Simulation summary

Q: What does optB86b-vdW give for lead incorporated on the sodium sublattice in cubic ordered Na₀.₅Li₀.₅Pt₂ [F4̄3m] (1 in every 4 substituted)?
A: The electronic DOS in a window of about ±0.4 eV centered on the Fermi energy is 0.382 states/eV per atom.

Q: What does LDA give for trigonal TaNb₂C₃ [P3̄m1]?
A: The electronic DOS in a window of about ±0.4 eV centered on the Fermi energy is 0.341 states/eV per atom.

Q: What does GGA-PBEsol give for tetragonal LaMn₂Ge₂ [I4/mmm]?
A: The electronic DOS in a window of about ±0.4 eV centered on the Fermi energy is 0.683 states/eV per atom, the spin polarization ratio near the Fermi energy is -22.46 % and the largest local magnetic moment (spin contribution) is 1.958 μ_B.
As measured, it has an ordered moment of 3.13 μB (for Mn, roughly, the total of in-plane spiral and ferromagnetic components, at 28 K, by neutron diffraction, on a powder).

Q: What does GGA-PBEsol give for hexagonal LiCdC₁₂ [P6/mmm]?
A: The electronic DOS in a window of about ±0.4 eV centered on the Fermi energy is 0.131 states/eV per atom.